Task: estimate the r2SCAN result for AuEu3O6 in P-1, no. 2.
Answer: magnetic moment 1.80 μB per atom

Q: What does r²SCAN+rVV10 give for AsO4P in Pnma, no. 62?
A: The exfoliation energy is 59.7 meV/Å².

Q: What does r²SCANh give for CdLi6S4 in P-42m, no. 111?
A: The magnetic moment is 0.00 μB per atom.

Q: What does HSE06 give for O6ReV in Pc, no. 7?
A: The calculated band gap is 2.61 eV.

Q: What does r2SCAN give for MgNi8 in P4/mmm?
A: The formation energy is -0.01 eV per atom.

Task: estimate the r²SCAN+U+rVV10 result for F4MnTl in C2/c, no. 15.
Answer: formation energy -2.56 eV per atom

Q: What does PBE give for FeLi2O6Sb in R3, no. 146?
A: The magnetic moment is 0.00 μB per atom.

Task: estimate the r2SCAN result for Al2PtY in Cmcm, no. 63.
Answer: formation energy -1.08 eV per atom

Task: estimate the r²SCAN+U result for Co2CrLiO4 in C2/m, no. 12.
Answer: magnetic moment 1.12 μB per atom

Q: What does PBE give for CaH2O2 in Pnma, no. 62?
A: The volume is 12.0 Å³ per atom.
Measurements on CaH2O2 (P-3m1) find a volume of 10.97 Å³/atom (298 K, diffraction).

Task: estimate the r2SCAN result for Hg3IrK in Pm-3m, no. 221.
Answer: magnetic moment 0.00 μB per atom

Q: What does r2SCAN give for Si7B6O23 in R3?
A: The magnetic moment is 0.00 μB per atom.

Task: estimate the r2SCAN result for BeC4Sc2Ti in Immm, no. 71.
Answer: calculated band gap 0.00 eV

Q: What does r²SCAN+rVV10 give for CrI12Zr6 in R-3, no. 148?
A: The formation energy is -0.99 eV per atom.

Task: estimate the r²SCAN+U result for BaLaFeO4 in I4mm.
Answer: density 6.50 g/cm³ and energy above competing phases 27 meV/atom

Task: estimate the r²SCAN+U result for KScV3O5 in P2/m.
Answer: density 4.58 g/cm³ and energy above competing phases 34 meV/atom

Q: What does r2SCAN give for B4Cd5TiV2 in P-6m2, no. 187?
A: The calculated band gap is 0.00 eV.

Task: estimate the HSE06 result for AgTe5TlZn3 in P1, no. 1.
Answer: calculated least direct gap 1.06 eV

Q: What does r2SCAN give for FeO3Rb3 in C2/m, no. 12?
A: The spin polarisation of a current along its best direction is 0.0 %, the largest altermagnetic splitting is 0.00 eV and the mean altermagnetic splitting is 0.000 eV.

Q: What does HSE06 give for AgBiS2 in R-3m?
A: The volume is 22.4 Å³ per atom.
In experiments on AgBiS2 (P-3m1), the volume is 22.79 Å³/atom (diffraction).

Task: estimate the HSE06 result for CuFFeH2O3 in Cc, no. 9.
Answer: calculated least direct gap 3.64 eV

Task: estimate the r2SCAN result for MgS2Zr in P63/mmc, no. 194.
Answer: magnetic moment 0.00 μB per atom

Q: What does r²SCAN+U give for F4LiMn in P1, no. 1 (gap: HSE06, wavelength: 589, thickness: 500)?
A: The calculated Kane energy of the transition across the least direct gap is 0.00 eV.

Q: What does r2SCAN give for ClPSr2 in R-3m, no. 166?
A: The formation energy is -1.95 eV per atom.

Task: estimate the rev-vdW-DF2 result for Ga2ZrI6 in P-31m.
Answer: density 4.72 g/cm³ and energy above competing phases 65 meV/atom

Task: estimate the r2SCAN result for FeLi2O12Si5 in C2, no. 5.
Answer: calculated band gap 1.20 eV

Task: estimate the r2SCAN result for MnRh2Se4 in Fd-3m, no. 227.
Answer: density 6.59 g/cm³ and cohesive energy 4.10 eV/atom

Q: What does r2SCAN give for diarsenic tetraiodide (As2I4) in P-1, no. 2?
A: The magnetic moment is 0.00 μB per atom.

Q: What does r²SCAN+U give for Fe3Na5O8 in P2/m, no. 10 (remark: the magnetic order is undecided)?
A: The largest atomic moment is 4.02 μB, the magnetisation is 0.00 T, the size of the spin polarisation at Fermi level is 0.0 % and the lead of parallel spins over the best other order is -1 meV per magnetic atom.

Task: estimate the r²SCAN+rVV10 result for CS2Th2 in P-3m1, no. 164.
Answer: magnetic moment 0.00 μB per atom

Q: What does r²SCAN+rVV10 give for CdMg3Te4 in P-4m2, no. 115?
A: The volume is 33.7 Å³ per atom.

Task: estimate the r2SCAN result for Co3Mn3Zn in R-3, no. 148.
Answer: magnetic moment 1.91 μB per atom